K2PtF4Cl2 (I4/mmm, #139); DD-RSH-CAM; calculated smallest direct gap 6.024 eV
NaAg3TiSe4 (P-43m, #215); GW (G₀W₀@HSE06); calculated smallest direct gap 3.095 eV
tetragonal lanthanum vanadate; DFT-HSE06; calculated smallest direct gap 4.609 eV
Cd6SeS5 (P-62m, #189); DFT-PBEsol; calculated smallest direct gap 0.514 eV
Cs2SrSnTe4 (I-42m, #121), on the lattice of Rb2SrSnTe4; HSE12s; calculated smallest direct gap 2.123 eV
MgZn2Se3 (P31m), on the lattice of MgZn2S3; GW (G₀W₀@r²SCAN); calculated smallest direct gap 3.738 eV
Zn6SeSTe4 (I222, #23); DFT-HSE06; calculated smallest direct gap 1.288 eV
SrBa2Br5Cl (Cm, #8); B1WC; calculated smallest direct gap 5.684 eV
ZnPb2I6 (C2/m); HISS; calculated smallest direct gap 3.252 eV
CaB2TiO6 (R-3c, #167), on the lattice of CaB2HfO6; DFT-PBEsol; calculated smallest direct gap 3.085 eV
LaScTa2O8 (C2, #5); DFT-HSE06; calculated smallest direct gap 5.452 eV
Pb6CdSe7 (I4/mmm); PBE0+SOC; calculated smallest direct gap 1.040 eV
LaGaF6 (R-3, #148), on the lattice of LaRhF6; DFT (LDA); calculated smallest direct gap 6.585 eV
cesium tellurium bromide (I4/mmm, #139); evGW@r²SCAN; calculated smallest direct gap 4.308 eV
PNO (Cc, #9), +3% biaxial strain in the (001) plane, other dimensions held; DSH; calculated smallest direct gap 8.802 eV
In7N3Sb4 (R3, #146), at 6 GPa; DFT-HSE06 (remark: doubtful); calculated smallest direct gap 0.324 eV
orthorhombic barium disilicide; HISS; calculated smallest direct gap 1.604 eV [measured: BaSi2 (Pnma): smallest direct gap 1.39 eV (film, 500 nm, 295 K, direct absorption edge from photocurrent spectrum)]
Sc2InGaN4 (R3m, #160), +2.4% uniaxial strain along [0001]; SCAN+rVV10; calculated smallest direct gap 1.667 eV
CsRb5Au2Br4 (C2/m, #12), -1.5% biaxial strain in the (001) plane, other dimensions held; DSH+SOC; calculated smallest direct gap 4.734 eV
tetragonal silver indium sulfide; DFT-HSE06; calculated smallest direct gap 1.494 eV [measured: band gap 1.9 eV (chalcopyrite)]
ZnAl2SnN4 (I-4, #82); PBEsol+U; calculated smallest direct gap 1.844 eV
Ga2O3 (Pbcn); DFT-HSE06; calculated smallest direct gap 4.487 eV [measured: Ga2O3 (β, monoclinic, C2/m): smallest direct gap 4.76 eV]
LaTlSe2 (R-3m, #166); DFT-r2SCAN; calculated smallest direct gap 2.612 eV
germanium disulfide (Fdd2, #43), +1.6% uniaxial strain along [010], other dimensions held; DFT-HSE06; calculated smallest direct gap 3.623 eV; energy relative to the unstrained cell 1.253 meV/atom; uniaxial stress, positive in tension 0.865 GPa